crystal & symmetry & case & theory & remark & result & expt. \\
\hline
O$_{8}$Ti$_{3}$Zr & C222 & -1.5% uniaxial strain along [001] & PBEsol & - & volume per atom 12.0 Å³ per atom & - \\
Fe$_{2}$Mo$_{2}$NbSc & Imm2 & - & PBE & - & density of states within about 0.2 eV of the Fermi energy 1.059 states/eV per atom & - \\
CdHgBeTe3 & P3m1 & +1.5% uniaxial strain along [1-100], other dimensions held & RPBE & - & harmonic mean of the directional hole effective masses 0.159 m_e & - \\
TiO$_{2}$ (titanium(IV) oxide) & Pnma & -4.5% biaxial strain in the (001) plane & PBEsol & doubtful & min. optical phonon freq. at Γ (imag. as negative) 30.54 1/cm & - \\
PdPtSi$_{4}$Ti$_{2}$ & Pm & at 10 GPa & WC & - & density of states within about 0.2 eV of the Fermi energy 0.402 states/eV per atom & - \\
AlGaO$_{3}$ & R3c & - & GLLB-SC & - & computed VBM–CBM gap 6.05 eV & AlGaO3 (alloy, R-3c): band gap = 6.45 eV (film, XPS energy-loss onset) \\
C$_{5}$Lu$_{3}$V$_{3}$ & P6$_{3}$/mmc & - & PBE & - & volume per atom 13.2 Å³ per atom & - \\
Ge$_{3}$Sn & P3m1 & +2.4% uniaxial strain along [0001] & HSEsol & doubtful: the step to a band edge, which was taken from another method's bands, may not hold here & computed VBM–CBM gap 0.00 eV & - \\
GeS$_{2}$Sb$_{2}$Te$_{2}$ & Cm & at 1.5 GPa & PBEsol & - & volume per atom 26.5 Å³ per atom & - \\
PtSi$_{4}$Ti$_{3}$ & Pm & - & PBE & - & volume per atom 14.9 Å³ per atom & - \\
WTi3Si4 & Pmm2 & - & PBE & - & length of lattice vector a 2.992 Å; unit cell dimension b 8.171 Å; cell parameter along the c axis 4.879 Å; calculated density 6.122 g/cm³; avg. NN distance r$_{NN}$ 2.629 Å; shortest Ti nearest-neighbour distance 2.620 Å & - \\
CdLiO$_{4}$P & I$\bar{4}$ & +1.6% biaxial strain in the (110) plane, other dimensions held & PBE & - & strain energy 2.153 meV atom⁻¹; mean in-plane stress (negative in compression) 1.909 GPa & - \\